First-principles data

When NaCl-type SnSb (+1% [001] uniaxial strain, lateral dimensions fixed) is calculated with SCAN, the calculated energy gap is 0.00 eV. In experiments on unstrained SnSb (phase not stated), the band gap is 0 eV (a metal, no gap). We ran PBE0 on In2SbAs (space group #115) (under 6 GPa) (remark: doubtful: the run may have ended in a false, metastable or unconverged electronic or spin state) and found that its calculated energy gap is 0.00 eV. Measurements on InAs0.50Sb0.50 (alloy, zinc blende, F-43m) find a band gap of 0.11 eV (film, 5 K, magneto-infrared transmission).